Calculated properties

Formula, Space group, Case, Functional, Remark, Result, experiment
MgPbSSe, "P6̄m2, no. 187", "neutral Se-on-Pb antisite defect (SePb), 32-site supercell", rVV10, -, calculated widest band gap in the vicinity of the Fermi level 0.604 eV; calculated energy gap between occupied and unoccupied states 0.604 eV, -
CaBi2HfO6, R3, "Sb substituting for Bi (site 2 of 2), 1 in 6", r2SCAN, -, calculated widest band gap in the vicinity of the Fermi level 3.309 eV; calculated energy gap between occupied and unoccupied states 3.309 eV, -
Be₂Zn₃SSe₄, "Cm, no. 8", -, GW (G₀W₀@PBE), -, calculated widest band gap in the vicinity of the Fermi level 3.406 eV; calculated energy gap between occupied and unoccupied states 3.406 eV, -
Sr₂ZrO₄, "Pbam, no. 55", "As-for-O substitution (AsO) (5-fold site), 1 in every 16 substituted", HSE06, -, calculated widest band gap in the vicinity of the Fermi level 1.417 eV; calculated energy gap between occupied and unoccupied states 1.417 eV; net spin magnetisation per cell 1 μ_B; max. atomic spin moment ms 0.520 μ_B, -
NaTl₃Cu₄Te₂O₁₂, "C2/m, no. 12", -, HSE06, not the ground state, calculated widest band gap in the vicinity of the Fermi level 2.821 eV; calculated energy gap between occupied and unoccupied states 2.821 eV; max. atomic spin moment ms 0.740 μ_B, -
ordered ZnS₀.₄Se₀.₂Te₀.₄, "R3m, no. 160", -, DD-r2SCANH, -, calculated widest band gap in the vicinity of the Fermi level 1.702 eV; calculated energy gap between occupied and unoccupied states 1.702 eV, -
C40 CrSi₂, -, -, optB88-vdW, -, calculated widest band gap in the vicinity of the Fermi level 0.418 eV; calculated energy gap between occupied and unoccupied states 0.418 eV, "band gap 0.35 eV (C40, single crystal)"
Pb₂O₃, "R3̄, no. 148", "Ge-for-Pb substitution (GePb) (6-fold site), 1 in every 16 substituted", GW (G₀W₀@r2SCAN), -, calculated widest band gap in the vicinity of the Fermi level 2.075 eV; calculated energy gap between occupied and unoccupied states 2.075 eV, -
In₆GaAs₇, "I4̄m2, no. 119", "neutral Li interstitial (Liᵢ), 28-site supercell", HSE06, -, calculated widest band gap in the vicinity of the Fermi level 0.284 eV; calculated energy gap between occupied and unoccupied states 0.000 eV, -
ordered CuGaS₀.₅Te₁.₅, "C2, no. 5", "Ag-for-Cu substitution (AgCu), 1 in every 8 substituted", PBEsol, -, calculated widest band gap in the vicinity of the Fermi level 0.372 eV; calculated energy gap between occupied and unoccupied states 0.372 eV, -
ZnIr₂Se₄, "I4₁/amd, no. 141", "S-for-Se substitution (SSe), 1 in every 16 substituted", r2SCAN, -, calculated widest band gap in the vicinity of the Fermi level 0.876 eV; calculated energy gap between occupied and unoccupied states 0.876 eV, -
MgCd₂Zn₃Te₆, "Cm, no. 8", "neutral Mg-on-Zn antisite defect (MgZn) (site 1 of 3), 36-site supercell", r2SCAN0, -, calculated widest band gap in the vicinity of the Fermi level 3.036 eV; calculated energy gap between occupied and unoccupied states 3.036 eV, -
ordered In₀.₁₂₅Ga₀.₆₂₅Al₀.₂₅N, "C222, no. 21", "neutral Ga vacancy (VGa) (site 2 of 3), 32-site supercell", HSE06, -, calculated widest band gap in the vicinity of the Fermi level 1.072 eV; calculated energy gap between occupied and unoccupied states 1.072 eV; net spin magnetisation per cell 3 μ_B; max. atomic spin moment ms 0.645 μ_B, -
AgIn₃As₂S₂, "P4̄m2, no. 115", "neutral S vacancy (VS), 32-site supercell", HSE06, -, calculated widest band gap in the vicinity of the Fermi level 0.668 eV; calculated energy gap between occupied and unoccupied states 0.668 eV, -
ordered Cd₀.₅Zn₁.₅SnO₄, "R3̄m, no. 166", -, DD-PBE0, -, calculated widest band gap in the vicinity of the Fermi level 2.288 eV; calculated energy gap between occupied and unoccupied states 2.288 eV, -
ordered PbS₀.₉Se₀.₁, "C2/m, no. 12", "neutral S vacancy (VS) (site 3 of 5), 40-site supercell", HSE06, -, calculated widest band gap in the vicinity of the Fermi level 0.487 eV; calculated energy gap between occupied and unoccupied states 0.487 eV, -
SnSi4C5, Cm, "N substituting for C (site 2 of 5), 1 in 15", SCAN, -, calculated widest band gap in the vicinity of the Fermi level 1.148 eV; calculated energy gap between occupied and unoccupied states 0.000 eV, -
Ga₄Al₄NP₇, "P1, no. 1", "Cd-for-Ga substitution (CdGa) (site 1 of 4), 1 in every 8 substituted", HSE06, -, calculated widest band gap in the vicinity of the Fermi level 0.570 eV; calculated energy gap between occupied and unoccupied states 0.000 eV, -
Sr₂SbBr, "R3̄m, no. 166", "Te-for-Sb substitution (TeSb), 1 in every 7 substituted", LDA, -, calculated widest band gap in the vicinity of the Fermi level 0.790 eV; calculated energy gap between occupied and unoccupied states 0.000 eV, -
rutile GeO2, P42/mnm, "Be substituting for Ge, 1 in 8", HSE06, -, calculated widest band gap in the vicinity of the Fermi level 2.922 eV; net spin magnetisation per cell 2 μ_B; max. atomic spin moment ms 0.261 μ_B, "undoped GeO2 (rutile, P42/mnm): band gap 4.68 eV (10 K, optical absorption)"
KReO4, C2/c, "Cs substituting for K, 1 in 4", GW (G₀W₀@r2SCAN), -, calculated widest band gap in the vicinity of the Fermi level 7.175 eV; calculated energy gap between occupied and unoccupied states 7.175 eV, -
chalcopyrite ZnSiP2, I-42d, "Hg substituting for Zn, 1 in 10", HSE06, -, calculated widest band gap in the vicinity of the Fermi level 2.011 eV; calculated energy gap between occupied and unoccupied states 2.011 eV, undoped ZnSiP2 (I-42d): band gap 2.07 eV (experimental pseudodirect gap quoted from Landolt-Börnstein)
YScN2, Pmm2, "P substituting for N (site 7 of 8), 1 in 16", SCAN+rVV10, -, calculated widest band gap in the vicinity of the Fermi level 0.469 eV; calculated energy gap between occupied and unoccupied states 0.469 eV, -
NaAg₃TiTe₄, "P4̄3m, no. 215", "Hg-for-Ag substitution (HgAg), 1 in every 12 substituted", HSE06, doubtful, calculated widest band gap in the vicinity of the Fermi level 0.644 eV, -
AgAlSe2, P-4m2, "neutral Se vacancy, 32-atom cell", HSE06, -, calculated widest band gap in the vicinity of the Fermi level 1.587 eV; calculated energy gap between occupied and unoccupied states 1.587 eV, "undoped AgAlSe2 (I-42d): band gap 2.7 eV (powder, diffuse reflectance)"
CsKPdH4, I-4m2, -, PBEsol0, -, calculated widest band gap in the vicinity of the Fermi level 4.351 eV; calculated energy gap between occupied and unoccupied states 4.351 eV, -
ScAl₅N₆, "P3m1, no. 156", "neutral N self-interstitial (Nᵢ), 48-site supercell", HSE06, -, calculated widest band gap in the vicinity of the Fermi level 1.492 eV; calculated energy gap between occupied and unoccupied states 1.394 eV; net spin magnetisation per cell 1 μ_B; max. atomic spin moment ms 0.284 μ_B, -
AgAlTe2, I-42d, "Fe substituting for Ag, 1 in 8", DD-r2SCANH, -, calculated widest band gap in the vicinity of the Fermi level 1.541 eV; calculated energy gap between occupied and unoccupied states 1.541 eV; net spin magnetisation per cell 3 μ_B; max. atomic spin moment ms 2.901 μ_B, "undoped AgAlTe2 (I-42d): band gap 2.27 eV (300 K, room-temperature measurement quoted from Tell et al.)"
VTiTaO6, P42nm, "neutral O interstitial, 36-atom cell", HSE06, doubtful: the result may owe much to the strain of another method's geometry, calculated widest band gap in the vicinity of the Fermi level 1.317 eV; calculated energy gap between occupied and unoccupied states 0.664 eV, -
InSiS₃, -, "neutral Si-on-In antisite defect (SiIn) in a sheet, 30-site supercell", HSE06, -, calculated widest band gap in the vicinity of the Fermi level 1.503 eV; calculated energy gap between occupied and unoccupied states 0.634 eV; net spin magnetisation per cell 1 μ_B; max. atomic spin moment ms 0.260 μ_B, -
CsRbTeF6, P3, -, r2SCAN+D4, -, calculated widest band gap in the vicinity of the Fermi level 5.259 eV; calculated energy gap between occupied and unoccupied states 5.259 eV, -
ScAgTl2F6, I4/m, -, PBEsol, -, calculated widest band gap in the vicinity of the Fermi level 2.501 eV; calculated energy gap between occupied and unoccupied states 2.501 eV, -